First-principles data

rock-salt TiN [Fm-3m], +1.8% shear strain between [110] and [001] / GFN1-xTB (tight binding) / lowest optical phonon at the zone centre (negative if imaginary) 288.3 cm⁻¹
cubic perovskite SnSrO₃ / GW (G₀W₀@PBE) / computed band gap 2.34 eV [lab value: SnSrO3 (Pnma): band gap 3.9 eV (powder, 295 K, UV-Vis-NIR reflectance)]